When Al6Ga2P7N (space group Cm) is calculated with GFN1-xTB (tight binding), the V/N is 20 Å³ per atom. We ran SevenNet-l3i5+D3(BJ) (machine-learned potential) on CdSnO2 (space group No. 25) and found that its V/N is 16 Å³ per atom. We ran PBEsol on LaRe2SiC (space group No. 63) and found that its V/N is 16 Å³ per atom. When Sr2TiSnO6 (space group No. 87) (under uniaxial strain of +2% in the [001] direction) is calculated with rigid-ion Morse (force field), the V/N is 13 Å³ per atom. As measured, AgCd (Pm-3m) has a volume of 18.46 Å³/atom (diffraction). We ran PBEsol on CsCl-type AgCd and found that its V/N is 18 Å³ per atom. We ran PBEsol on GaAlP2 (space group No. 26) (under uniaxial strain of +1.2% in the [001] direction) and found that its V/N is 20 Å³ per atom. When Zr2Co2PSb (space group No. 160) (under an applied pressure of 4.5 GPa) is calculated with PBE, the V/N is 17 Å³ per atom. We ran PBEsol on WSe3 (space group P6/mmm) and found that its V/N is 32 Å³ per atom.